Within HSE06@PBE, tetragonal SnCdO2 [P4mm, No. 99] (at 3 GPa) is found to have a calculated E_g of 0.83 eV.
AlB3N4 [C2/m] was studied in r2SCAN+D3(BJ), where its calculated E_g equals 3.12 eV.
Within DFT (LDA), CsCl-type AlRu (-2% uniaxial strain along [111]) is found to have a calculated E_g of 0.00 eV. When unstrained AlRu (Pm-3m) is measured, the band gap is 0 eV (metallic, no gap).
Within DFT (PBEsol), cubic RhAl [Pm-3m, No. 221] (on the lattice of RhIn) is found to have a calculated E_g of 0.00 eV.
Au2WS4 [P-42m] (-1.5% uniaxial strain along [110]) was studied in GW (G0W0@PBEsol), where its calculated E_g equals 1.27 eV.
monoclinic ordered W0.5Mo0.5SSe [Pm, No. 6] (+1% biaxial strain in the (001) plane) was studied in hybrid DFT (HSE06) (remark: doubtful: the step to a band edge, which was taken from another method's bands, may not hold here), where its calculated E_g equals 1.14 eV. In the lab, W0.5Mo0.5SSe (alloy, P63/mmc) shows an optical gap of 1.74 eV (nanostructure, UV-Vis absorbance).
rhombohedral LiHTa2O6 [R3, No. 146] was studied in HSE03, where its calculated E_g equals 4.60 eV.
Within PBE0@PBE, rhombohedral Ba2LaSbO6 [R-3, No. 148] is found to have a calculated E_g of 6.32 eV.
Within GW (G0W0@PBE), tetragonal Al3PAs2 [I-4m2, No. 119] is found to have a calculated E_g of 2.13 eV.
monoclinic Cd6MgSeTe6 [Cm, No. 8] was studied in DFT (PBE), where its calculated E_g equals 0.71 eV.
Within DFT (PBEsol), tetragonal MgGa2GeN4 [I-4, No. 82] is found to have a calculated E_g of 1.94 eV.
trigonal LaLuO3 [P3m1, No. 156] (+1.6% uniaxial strain along [0001]) was studied in GW (G0W0@PBE) (remark: doubtful), where its calculated E_g equals 5.28 eV. Measurements on unstrained LaLuO3 (perovskite, Pnma) find an optical gap of 5.6 eV.